At the optB86b-vdW level, AlNi4Ce (space group Cmmm) (remark: doubtful: it includes the strain energy of another functional's geometry) shows a formation energy of -0.5 eV per atom.

According to GFN1-xTB (tight binding), wurtzite GaN (space group P63mc) (remark: without LO-TO splitting) has a highest zone-center phonon frequency of 462 cm⁻¹. In the lab, it shows a highest zone-centre phonon of 692 cm⁻¹ (300 K, inelastic x-ray scattering).

According to DFT (LDA), InCu2ScO4 (space group C2/m) (-2% biaxial strain in the (001) plane) has a calculated smallest direct gap of 1.512 eV.

At the WC level, ordered Sn0.5Ge0.5O2 (space group Cmmm) shows a calculated smallest direct gap of 0.520 eV.

According to DFT-PBEsol, PbRbI2Br (space group P4/mmm) (at 1.5 GPa) has a volume of 43 Å³ per atom.

According to rev-vdW-DF2, tungstia (WO3) (space group Pm-3m) has a transverse speed of sound in a polycrystal of 4.321 km/s and an elastic Debye temperature of 598.0 K. When WO3 (phase not stated) is measured, the Debye temperature is 380 K (1 to 55 K, calorimetric, heat capacity).

At the MACE-MPA-0 (machine-learned potential) level, In3Ag5Cu2 (space group Pm) (-3% biaxial strain in the (001) plane) shows an energy relative to the unstrained cell of 6.942 meV/atom and a mean in-plane stress, positive in tension of -1.752 GPa.

At the PW91 level, a freestanding sheet of WSSe (+0.8% biaxial strain in its plane) shows a calculated band gap of 1.6 eV.